crystal	space group	case	method	remark	result	experimental value
orthorhombic Hg3STe2	Cmc21, orthorhombic	-	Stillinger-Weber (force field)	-	Voigt–Reuss–Hill shear modulus 16.02 GPa; E_Hill 43.30 GPa; Hill-averaged Poisson ratio 0.351; longitudinal wave speed cL in a polycrystal 2.943 km s⁻¹; speed of sound (shear waves, polycrystal) 1.410 km s⁻¹; Debye temperature ΘD from the average sound velocity 151.0 K	-
yellow mercuric iodide	Cmc21, orthorhombic	at 1 GPa	HSE06+D3	without LO-TO splitting	highest Γ-point phonon frequency 202 cm⁻¹	HgI2 (red, P42/nmc) at ambient pressure: highest zone-centre phonon 144 cm⁻¹ (single crystal, B1g mode; some weaker modes not observed, Raman)
tetragonal CrNi3Zn2	P4/mmm, tetragonal	-	AM05	-	atomic volume 11 A^3/atom	-
Ga2Te5	I4/m	+2.25% uniaxial strain along [100]	HSE12	-	computed minimum direct band gap 1.985 eV; strain energy per atom 1.821 meV atom⁻¹; stress along the uniaxial loading direction (positive for tension) 0.763 GPa	Ga2Te5 (I4/m): smallest direct gap 1.36 eV (film, optical absorption corrected for scattering)
tetragonal Cs3AuBr2	I4/mmm, tetragonal	-	r²SCAN	-	atomic volume 49 A^3/atom	-
trigonal FrKAg2Te2	P-3m1, trigonal	-	HSE	-	lowest zone-center optical phonon frequency (negative if imaginary) 33.86 cm⁻¹	-
rhombohedral ZnHg3S3Se	R3m, rhombohedral	-	LDA	-	ΔEf -0.4 eV atom⁻¹	-
rhombohedral In7N2P4As	R3m, rhombohedral	-	PET-OMat-S (machine-learned potential)	without LO-TO splitting	highest Γ-point phonon frequency 488 cm⁻¹	-
monoclinic IrRhPt10	C2/m, monoclinic	-	GGA-PBEsol	-	longitudinal wave speed cL in a polycrystal 4.451 km s⁻¹; speed of sound (shear waves, polycrystal) 2.066 km s⁻¹; Debye temperature ΘD from the average sound velocity 282.0 K	-
tetragonal Sr2Ca2As2S	I4/mmm, tetragonal	-	r²SCAN	without LO-TO splitting	highest Γ-point phonon frequency 451 cm⁻¹	-
orthorhombic Ca2CdCuGa6	C222, orthorhombic	-	r²SCAN	-	average distance between Cu and its 4 nearest neighbours 2.478 Å	-
tetragonal Cu2YGaS4	I-4, tetragonal	-	HSE	-	me* 0.30 m₀	-
monoclinic Cu3AsTe2Se2	C2, monoclinic	+1% uniaxial strain parallel to [001]	SevenNet-l3i5 (machine-learned potential)	-	lowest zone-center optical phonon frequency (negative if imaginary) 45.10 cm⁻¹	-
trigonal InAl2N3	P3m1, trigonal	at 3 GPa	r²SCAN	-	a 3.208 Å; unit-cell edge length c 7.987 Å; density ρ 4.917 g/cm³; average distance from each atom to its closest neighbor 1.909 Å; distance from aluminum to the closest atom in its first coordination shell 1.844 Å; longest center-to-vertex distance in the Al coordination polyhedron 1.946 Å	-
orthorhombic In3NP2	Imm2, orthorhombic	-	r²SCAN	-	B0 84 GPa	-
tetragonal TiPtCu	P4/nmm, tetragonal	-	HISS	-	atomic volume 14 A^3/atom	-
monoclinic Pd4InGaAl4	C2/m, monoclinic	at 6 GPa	HSE	-	computed E_gap 0.0 eV	-
Be5CdTe6	P31m	-	r2SCAN+D3(BJ)-ATM+SOC	-	computed minimum direct band gap 2.459 eV	-
rhombohedral barium sulfide	R3m, rhombohedral	-	GGA-PBEsol	-	computed E_gap 2.1 eV	BaS (rock salt, Fm-3m): band gap 3.78 eV (indirect)
Cs2MoBr5	P4/mmm	-	LDA	not the ground state; doubtful: it includes the strain energy of another functional's geometry	ΔEf -1.4 eV atom⁻¹	-
KLiBeTe2	P3m1	-	LAK	-	atomic volume 28 A^3/atom	-
orthorhombic ZnAg3	Pmmm, orthorhombic	-	GGA-PBEsol	-	B0 116 GPa	-
trigonal Ti6In2O	P-3m1, trigonal	-	LDA	-	computed E_gap 0.0 eV	-
Nb3Se2Te4	P3m1	at 2 GPa	rVV10	-	atomic volume 26 A^3/atom	-
monoclinic K2Li2PtO4	C2/m, monoclinic	-	HSE	-	computed minimum direct band gap 3.311 eV	-
monoclinic Sr2Au4ZnAgAl4	C2/m, monoclinic	at 2 GPa	WC	-	average DOS within approximately ±0.4 eV of the Fermi level 0.349 states/eV per atom	-
hexagonal Ti6Si2C	P-62m, hexagonal	-	MACE-MPA-0 (machine-learned potential)	-	lowest zone-center optical phonon frequency (negative if imaginary) 120.6 cm⁻¹	-
2H-silver aluminate	-	biaxially strained by +1.5% in the (11-20) plane	GGA-PBEsol	-	lowest zone-center optical phonon frequency (negative if imaginary) 58.81 cm⁻¹; average ε∞ 6.062; zero-frequency electronic refractive index (directional average) 2.462	-
rhombohedral In3AlPAs3	R3m, rhombohedral	under uniaxial strain of +3% in the [1-100] direction, other dimensions fixed	r²SCAN	-	computed minimum direct band gap 0.510 eV	-
rhombohedral LaInTe2	R3m, rhombohedral	+1% uniaxial strain parallel to [11-20]	r²SCAN	-	lowest zone-center optical phonon frequency (negative if imaginary) 41.38 cm⁻¹; average ε∞ 9.441; zero-frequency electronic refractive index (directional average) 3.073	-
Ag2O	P42/mnm	-	r²SCAN	-	max. Γ phonon freq. (computed cell) 417.9 cm⁻¹	-
trigonal RuCu2Al3	P-3m1, trigonal	-	BLYP	-	average DOS within approximately ±0.2 eV of the Fermi level 0.328 states/eV per atom	-